- infinite-layer SrCuO2 (P4/mmm, no. 123), uniaxially strained by -0.75% along [001]: DFT (r2SCAN) lattice parameter a 3.910 Å, c-axis length 3.423 Å, crystallographic density Dx 5.813 g/cm3, nearest-neighbor distance averaged over all atoms 2.116 Å, d_min(O–first shell) 1.955 Å, maximum distance from O to its first-shell neighbors 1.955 Å; vs experimental value: unstrained SrCuO2 (Cmcm): density = 5.32 g/cm³ (single crystal, X-ray density); unstrained SrCuO2 (P4/mmm): a = 3.926, c = 3.432 Å (powder)